Calculations on Cd2Zr3O8 [C2/m] (+1.5% biaxial strain in the (010) plane) with r2SCAN yield a V/N of 15 A^3/atom.

With vdW-DF2, we obtain for rhombohedral ScBiS3 [R3c, No. 161] (+1% biaxial strain in the (0001) plane) a m_h* (harmonic average over directions) of 1.046 m0.

With r2SCAN, we obtain for monoclinic Y3Ag4Al2 [C2/m, No. 12] a calculated E_gap of 0.0 eV.

With MACE-MPA-0 (machine-learned potential), we obtain for triclinic Zr4ZnCdO [P-1, No. 2] a V/N of 19 A^3/atom.

With PBEsol, we obtain for orthorhombic Ta5WMo6 [Immm, No. 71] a min. optical phonon freq. at Γ (imag. as negative) of 118.4 cm-1.

Calculations on rhombohedral InPbSb [R3m, No. 160] with PBEsol yield a density of states within about 0.2 eV of the Fermi energy of 0.412 states/eV per atom.

With HSE06, we obtain for trigonal Rh4NiCu5 [P3m1, No. 156] (-0.5% biaxial strain in the (0001) plane) a magnetic moment of 0.2 μ_B/atom.

With PBEsol, we obtain for CaBi2SiO6 [R3] (remark: doubtful) a conduction-band effective mass of 0.79 m0.

With PBEsol, we obtain for GdScPb [I4/mmm] a formation energy from the elements of -0.5 eV per atom.

With PBEsol, we obtain for monoclinic BaSrO4 [C2/m, No. 12] (at 12 GPa) a m_h* (harmonic average over directions) of 2.333 m0, a G_H of 55.14 GPa, an E_VRH of 145.8 GPa, a Poisson's ratio (Hill) of 0.322 and a polycrystalline longitudinal sound velocity of 5.934 km/s.

Calculations on cubic Ni2CuPb [Fm-3m, No. 225] with PBEsol (remark: without LO-TO splitting) yield an ω_max(Γ) of 201 cm-1.

Calculations on Ta3Ru4Cu [Pmmm] with r2SCAN yield a V/N of 15 A^3/atom.

Calculations on Ga5AlN6 [Pmm2] with LDA (remark: doubtful: it includes the strain energy of another functional's geometry) yield a formation energy from the elements of -0.9 eV per atom.

Calculations on 36H-SiC (+1% biaxial strain in the (0001) plane) with HISS yield a calculated direct band gap of 4.527 eV. In experiments on unstrained SiC (3C, F-43m), the smallest direct gap is 6.0 eV (298 K).

Calculations on triclinic PdTe2Br6 [P-1, No. 2] with SCAN+rVV10 yield a m_h* (harmonic average over directions) of 1.626 m0.

With HSE12, we obtain for CoPb [C2/m] (on the lattice of CoSn) a calculated E_gap of 0.0 eV.

With PBEsol+SOC, we obtain for hexagonal EuNi5 [P6/mmm, No. 191] a magnetic moment of 0.8 μ_B/atom.

Calculations on tetragonal LiLa2AgO2Se2 [P-4m2, No. 115] (on the lattice of LiLa2AgO2S2) with HSE06+BSE yield an index of refraction n at a wavelength of 589 nm accounting for electron-hole attraction of 2.643.

With r2SCAN, we obtain for delta-WN [P-6m2, No. 187] (+3% uniaxial strain along [0001]) a density of states within about 0.2 eV of the Fermi energy of 0.517 states/eV per atom, an average v_F of 7.216 10⁵ m/s, an energy relative to the unstrained structure of 12.98 meV atom⁻¹ and a uniaxial stress (tension positive) of 15.37 GPa.

Calculations on tetragonal CrNi5P [P4/mmm, No. 123] with r2SCAN yield a density of states within about 0.2 eV of the Fermi energy of 0.775 states/eV per atom, a spin polarization P close to the Fermi level of 81.65 % and a largest on-site spin moment of 2.646 μ_B.

With PBEsol+SOC, we obtain for tetragonal Zr2CoNiBi2 [P-4m2, No. 115] a density of states within about 0.2 eV of the Fermi energy of 0.511 states/eV per atom.

Calculations on tetragonal USb2 [P4/nmm, No. 129] (+1% uniaxial strain along [100]) with WC yield a magnetic moment of 0.0 μ_B/atom.

With r2SCAN+D3(BJ), we obtain for C20H14N2O8 [P-1] (at 8 GPa) a unit-cell parameter a of 3.242 Å, a lattice constant b of 9.529 Å, a cell parameter along the c axis of 11.39 Å, a crystallographic density D_x of 2.053 g/cm3, a mean nearest-neighbour distance of 1.137 Å and a longest center-to-vertex distance in the O coordination polyhedron of 1.246 Å. Measurements on C20H14N2O8 (P-1) find a = 10.261, b = 12.294, c = 3.775 Å (single crystal, 296 K, single-crystal diffraction, on the paper's own axes).

Calculations on hexagonal Y2H2BrI3 [P-6m2, No. 187] (P3m1 order with 15% unlike pairs) with PET-OMAD-S (machine-learned potential) (remark: doubtful: it includes the strain energy of another functional's geometry) yield a formation energy from the elements of -1.5 eV per atom.